In experiments on unstrained Fe3O4 (Fd-3m), the volume is 10.56 Å³/atom (diffraction). According to DFT (PBE), inverse spinel Fe₃O₄ (+2.4% strain applied along the [111] axis) (remark: not the ground state) has a volume per atom of 11 Å^3/atom.
According to CHGNet 0.3.0 (machine-learned potential), CoCu (space group P6̄m2, no. 187) (biaxial ε∥ = +0.8%, (101̄0) plane) has a volume per atom of 11 Å^3/atom.
At the r2SCAN meta-GGA level, SrAl₂TiO₆ (space group P4/mmm, no. 123) shows a volume per atom of 10 Å^3/atom.
According to PET-MAD-S 1.6 (machine-learned potential), monoclinic Cd₃TeO₆ (biaxial ε∥ = -1%, (001) plane) has a volume per atom of 12 Å^3/atom.